{"compound": "BaTh2P2", "space_group": "I4/mmm", "method": "r2SCAN", "formation energy [eV per atom]": -1.3}
{"compound": "Sr2Co2O5", "space_group": "Ima2", "method": "r2SCAN+U", "crystal density [g/cm3]": 5.24, "energy relative to the most stable decomposition products [meV per atom]": 8, "electronic DOS g(E_F) [per eV per atom]": 0.31}
{"compound": "Li4Cu2S3", "space_group": "Cmcm", "method": "r2SCAN+rVV10", "formation energy [eV per atom]": -1.1}
{"compound": "Na5LiO3", "space_group": "C2/m", "method": "PBE", "crystal density [g/cm3]": 2.28, "energy relative to the most stable decomposition products [meV per atom]": 44, "cohesive energy [eV per atom]": 3.08}
{"compound": "SrIn2Se4", "space_group": "Cccm", "method": "r2SCAN+rVV10", "crystal density [g/cm3]": 5.18, "energy relative to the most stable decomposition products [meV per atom]": 9, "cohesive energy [eV per atom]": 3.78}
{"compound": "AgPd(SeO4)2", "space_group": "P-1", "method": "r2SCAN", "largest atomic magnetic moment [μ_B]": 0.56, "saturation magnetisation μ_0M_s [T]": 0.00, "energy advantage of parallel spin alignment over the best alternative arrangement [meV per magnetic atom]": -5}
{"compound": "CsBaRhH6", "space_group": "F-43m", "method": "r2SCAN", "formation energy [eV per atom]": -0.5}
{"compound": "Y2FeO5", "space_group": "C2", "method": "r2SCAN+U", "remark": "the magnetic order is undecided", "net magnetic moment μ [μ_B/atom]": 0.0}
{"compound": "PbNi(SeO3)2", "space_group": "Cmc21", "method": "r2SCAN+U", "net magnetic moment μ [μ_B/atom]": 0.0}
{"compound": "NaBaCdAs2", "space_group": "Pmmm", "method": "HSE06", "calculated smallest direct band-gap energy E_g,dir [eV]": 0.33, "crystal density [g/cm3]": 5.24, "energy relative to the most stable decomposition products [meV per atom]": 74}
{"compound": "Li3NiSbO5", "space_group": "P-1", "method": "r2SCAN+U", "remark": "the magnetic order is undecided", "largest atomic magnetic moment [μ_B]": 1.68, "saturation magnetisation μ_0M_s [T]": 0.00, "energy advantage of parallel spin alignment over the best alternative arrangement [meV per magnetic atom]": 0.0}
{"compound": "KAu3O2", "space_group": "P-3m1", "method": "rev-vdW-DF2", "crystal density [g/cm3]": 8.04, "energy relative to the most stable decomposition products [meV per atom]": 334}
{"compound": "VAu4", "space_group": "I4/m", "observed": "ordered moment 1 μB (for V, pulsed-field magnetization), saturation moment per atom 0.184 μB (Ni4Mo type)", "method": "PBE", "largest atomic magnetic moment [μ_B]": 2.19, "saturation magnetisation μ_0M_s [T]": 0.00, "spin polarization ratio at the Fermi energy (absolute value) [%]": 0.0, "energy advantage of parallel spin alignment over the best alternative arrangement [meV per magnetic atom]": -84}
{"compound": "RuVSe", "space_group": "F-43m", "method": "r2SCAN", "mean atomic volume [Å³ per atom]": 16}
{"compound": "Ca5Fe3O12", "space_group": "P1", "method": "r2SCAN", "crystal density [g/cm3]": 4.07, "energy relative to the most stable decomposition products [meV per atom]": 33, "cohesive energy [eV per atom]": 5.25, "electronic DOS g(E_F) [per eV per atom]": 0.03}
{"compound": "ScCrF5", "space_group": "C2/c", "method": "r2SCAN", "crystal density [g/cm3]": 3.08, "energy relative to the most stable decomposition products [meV per atom]": 45, "cohesive energy [eV per atom]": 5.27}
{"compound": "KInTe2", "space_group": "I4/mcm", "method": "HSEsol", "formation energy [eV per atom]": -0.8}
{"compound": "orthorhombic perovskite SrZrO3", "space_group": "Pnma", "observed": "density 5.48 g/cm³", "method": "PBE", "crystal density [g/cm3]": 5.33, "energy relative to the most stable decomposition products [meV per atom]": -34, "cohesive energy [eV per atom]": 6.72}
{"compound": "CaIrPtB2", "space_group": "F222", "method": "r2SCAN", "modulus of rigidity [GPa]": 53, "Young's modulus [GPa]": 144}
{"compound": "NaCo2O4", "space_group": "Pmmn", "system": "double counting: following, kelvin: 600", "method": "PBEsol+DMFT at 600 K, paramagnetic", "PM-state E_gap (DMFT) [eV]": 0.0, "DMFT mass enhancement": 1.8, "largest screened local moment along one axis from paramagnetic DMFT [μ_B]": 0.5, "maximum DMFT instantaneous local moment √⟨m_z²⟩ [μ_B]": 1.35}
{"compound": "RbMn2TcN4", "space_group": "I-42m", "method": "PBE0", "largest atomic magnetic moment [μ_B]": 4.09, "saturation magnetisation μ_0M_s [T]": 0.00, "energy advantage of parallel spin alignment over the best alternative arrangement [meV per magnetic atom]": -74}
{"compound": "marcasite-type FeSe2", "space_group": "Pnnm", "observed": "band gap 0.9 eV", "method": "HSE06", "calculated band-gap energy [eV]": 1.6}
{"compound": "MgSb2Br2", "space_group": "R-3m", "method": "r2SCAN+rVV10", "mean atomic volume [Å³ per atom]": 31}
{"compound": "Li2NdTe2", "space_group": "P-3m1", "method": "r2SCAN", "mean atomic volume [Å³ per atom]": 27}
{"compound": "MnWO5", "space_group": "P-1", "method": "r2SCAN+U", "calculated smallest direct band-gap energy E_g,dir [eV]": 1.74}
{"compound": "Cu2ZnO3", "space_group": "F222", "method": "r2SCAN+rVV10", "calculated smallest direct band-gap energy E_g,dir [eV]": 1.11}
{"compound": "wurtzite LiBr", "method": "r2SCAN+rVV10", "net magnetic moment μ [μ_B/atom]": 0.0}
{"compound": "HfTi2Ni9", "space_group": "P63/mmc", "method": "r2SCAN", "formation energy [eV per atom]": -0.5}
{"compound": "Bi3CoOs3O13", "space_group": "Cm", "method": "r2SCAN", "crystal density [g/cm3]": 9.36, "energy relative to the most stable decomposition products [meV per atom]": 57, "cohesive energy [eV per atom]": 4.83, "electronic DOS g(E_F) [per eV per atom]": 0.13}
{"compound": "Na2ZrCl6", "space_group": "Pnnm", "method": "PBE", "mean atomic volume [Å³ per atom]": 29}
{"compound": "BaZnS2", "space_group": "Pnma", "method": "r2SCAN", "net magnetic moment μ [μ_B/atom]": 0.0}
{"compound": "KCu(CO3)F", "space_group": "Pmc21", "method": "r2SCAN", "net magnetic moment μ [μ_B/atom]": 0.0}